Calculated properties

Calculations on Cs2Li2SeTe [P4mm] with GGA-PBEsol (remark: without LO-TO splitting) yield a highest-frequency Γ mode without LO–TO splitting of 329 cm⁻¹.
With SevenNet-l3i5 (machine-learned potential), we obtain for NaY₂AgSe₄ [No. 10] (-3% strain applied along the [010] axis) (remark: without LO-TO splitting) a highest-frequency Γ mode without LO–TO splitting of 215 cm⁻¹.
With HSE06 hybrid DFT, we obtain for Pd₇Fe [No. 225] (remark: without LO-TO splitting) a highest-frequency Γ mode without LO–TO splitting of 239 cm⁻¹.
Calculations on Ag2VPO6 [C2/m] (-2% biaxial strain in the (010) plane) with r2SCAN meta-GGA (remark: without LO-TO splitting) yield a highest-frequency Γ mode without LO–TO splitting of 1079 cm⁻¹.
With r2SCAN+D4, we obtain for Al₃BN₄ [No. 215] (at 1.5 GPa) (remark: without LO-TO splitting) a highest-frequency Γ mode without LO–TO splitting of 796 cm⁻¹.
Calculations on In2Al2N3P [Pmm2] with PET-OMAD-S (machine-learned potential) (remark: without LO-TO splitting) yield a highest-frequency Γ mode without LO–TO splitting of 617 cm⁻¹.
Calculations on Cs₂TlGaSe₆ [No. 8] with PET-OMat-S (machine-learned potential) (remark: without LO-TO splitting) yield a highest-frequency Γ mode without LO–TO splitting of 186 cm⁻¹.
With PBEsol0+SOC, we obtain for ordered Mg₀.₅Cd₀.₅S₀.₂₅Te₀.₇₅ [No. 25] (remark: without LO-TO splitting) a highest-frequency Γ mode without LO–TO splitting of 334 cm⁻¹.
Calculations on Ga₄Al₂N₃P₃ [No. 21] with GGA-PBEsol (remark: without LO-TO splitting) yield a highest-frequency Γ mode without LO–TO splitting of 557 cm⁻¹.
With GGA-PBEsol, we obtain for ordered Ge₀.₁₂₅Si₀.₈₇₅ [No. 8] (biaxial ε_∥ = -2.4%, (001) plane) (remark: without LO-TO splitting) a highest-frequency Γ mode without LO–TO splitting of 522 cm⁻¹.
With r2SCAN meta-GGA, we obtain for Zn2SeTe [P3m1] (at 0.5 GPa) (remark: without LO-TO splitting) a highest-frequency Γ mode without LO–TO splitting of 234 cm⁻¹.
With GGA-PBEsol, we obtain for SrGaP [No. 129] (remark: without LO-TO splitting) a highest-frequency Γ mode without LO–TO splitting of 360 cm⁻¹.
Calculations on TaIrSn [F-43m] with rev-vdW-DF2 (remark: without LO-TO splitting) yield a highest-frequency Γ mode without LO–TO splitting of 192 cm⁻¹.
Calculations on Hg₃Cd₃SeTe₅ [No. 156] with PET-MAD-S 1.6 (machine-learned potential) (remark: without LO-TO splitting) yield a highest-frequency Γ mode without LO–TO splitting of 176 cm⁻¹.
With SG4, we obtain for Mg2ScSn [P4/mmm] (+2.4% biaxial strain in the (001) plane) (remark: without LO-TO splitting) a highest-frequency Γ mode without LO–TO splitting of 267 cm⁻¹.
With PET-OMat-S (machine-learned potential), we obtain for β-GaN (at 4 GPa) (remark: without LO-TO splitting) a highest-frequency Γ mode without LO–TO splitting of 531 cm⁻¹. In the lab, GaN (F-43m) at ambient pressure shows a highest zone-centre phonon of 552 cm⁻¹.
With SevenNet-l3i5 (machine-learned potential), we obtain for B₄N₂PAs [No. 160] (uniaxial ε_[112̄0] = +2.4%, ε_⊥ = 0) (remark: without LO-TO splitting) a highest-frequency Γ mode without LO–TO splitting of 1082 cm⁻¹.
Calculations on Zr₂MoAu [No. 123] with GGA-PBEsol (remark: doubtful: differences from other cells or methods may come from unequal k-meshes, smearings or other settings; without LO-TO splitting) yield a highest-frequency Γ mode without LO–TO splitting of 228 cm⁻¹.
With MACE-MPA-0 (machine-learned potential), we obtain for Au₂ZnSiSe₂S₂ [No. 5] (remark: doubtful: it relaxed to a cell whose proportions differ from the given one's by over 8%; without LO-TO splitting) a highest-frequency Γ mode without LO–TO splitting of 462 cm⁻¹.
Calculations on ZnPbF6 [R-3] (+1% uniaxial strain along [1-100]) with MACE-MPA-0 (machine-learned potential) (remark: without LO-TO splitting) yield a highest-frequency Γ mode without LO–TO splitting of 499 cm⁻¹.
Calculations on GeSSe [No. 156] (at the lattice parameters of HfSSe) with r2SCAN+D3(BJ) (remark: without LO-TO splitting) yield a highest-frequency Γ mode without LO–TO splitting of 348 cm⁻¹.
Calculations on BaPt₃ [No. 166] (-3% strain applied along the [112̄0] axis) with GGA-PBEsol (remark: without LO-TO splitting) yield a highest-frequency Γ mode without LO–TO splitting of 195 cm⁻¹.
Calculations on ordered W₀.₂₅Mo₀.₇₅ [No. 71] (at the lattice parameters of TiMo₃) with HSE03 (remark: without LO-TO splitting) yield a highest-frequency Γ mode without LO–TO splitting of 278 cm⁻¹.
With PET-OMat-S (machine-learned potential), we obtain for NbRh [No. 10] (at 9 GPa) (remark: without LO-TO splitting) a highest-frequency Γ mode without LO–TO splitting of 229 cm⁻¹.